## As1 Ga5 P4 in Imm2
DFT-LDA results
calculated electronic band gap: 1.32 eV
measured: As1 Ga5 P4 (alloy, F-43m): band gap 2.2 eV (300 K)

## B1 N4 P1 Si1 in R3
hybrid DFT (HSE06) results
calculated electronic band gap: 5.67 eV

## MgScCu2Ag2 in Imm2
hybrid DFT (HSE06) results
calculated electronic band gap: 0.00 eV

## Zr2NbTe2 in I4/mmm
HSE06+D3(BJ) results
calculated electronic band gap: 0.00 eV

## Ge4 Hf3 Sb4 Zr1 in I4mm
DFT (PBEsol) results
calculated electronic band gap: 0.00 eV

## O6 Sb1 Te1 Tl1 in P312
DFT-LDA results
calculated electronic band gap: 1.34 eV

## Al1 Nb1 Ti1 W1 in P4mm, pressurized to 5 GPa
DFT-LDA results
calculated electronic band gap: 0.00 eV

## Al2 Ca2 Se5 in P3̄m1
optB88-vdW results
calculated electronic band gap: 0.67 eV

## Ga1 Sb3 Ti2 in P4̄m2
DFT (r2SCAN) results
calculated electronic band gap: 0.00 eV

## Mo4 N6 V1 Zr1 in R3
LDA (VWN) results
calculated electronic band gap: 0.00 eV

## Al2 As1 Sb1 in I4̄2d
LDA (VWN) results
calculated electronic band gap: 1.20 eV

## Ag2 Cd1 Si1 Te4 in I4̄2m
hybrid DFT (HSE06) results
calculated electronic band gap: 1.10 eV

## MgH4O2I2 in C2/m
r²SCAN+D3(BJ) results
calculated electronic band gap: 4.45 eV

## Cs1 F4 K1 O2 W1 in Cm, -1.5% (001) biaxial strain
hybrid DFT (HSE06) results
calculated electronic band gap: 4.53 eV

## B3 C1 Pt8 in P4/mmm
hybrid DFT (HSE06) results
calculated electronic band gap: 0.00 eV

## HfSiO4 in P21/m
DFT (PBEsol) results
calculated electronic band gap: 5.08 eV
measured: HfSiO4 (amorphous): band gap 6.0 eV